- Sn6PAs3 (R-3m), at 1 GPa: PBEsol volume per atom 28.8 Å³/atom
- antifluorite magnesium stannide (Fm-3m), at 4 GPa: PBEsol volume per atom 23.7 Å³/atom; vs experiment: Mg2Sn (Fm-3m) at ambient pressure: volume = 25.73 Å³/atom (diffraction)
- rhombohedral barium carbonate (BaCO3) (R3m): r2SCAN volume per atom 15.2 Å³/atom; vs experiment: BaCO3 (Pnma): volume = 15.19 Å³/atom (diffraction)
- hexagonal RhCo2 (P-6m2): PBE volume per atom 12.2 Å³/atom
- Li2ClBr (Amm2): PBEsol volume per atom 19.5 Å³/atom
- Ti3CrCN3 (Cm), -2% uniaxial strain along [001]: r2SCAN volume per atom 9.4 Å³/atom
- Si2CGe (R3m), +1.5% uniaxial strain along [0001]: PBE volume per atom 15.3 Å³/atom
- Si2CN4 (Aea2): PBEsol volume per atom 13.4 Å³/atom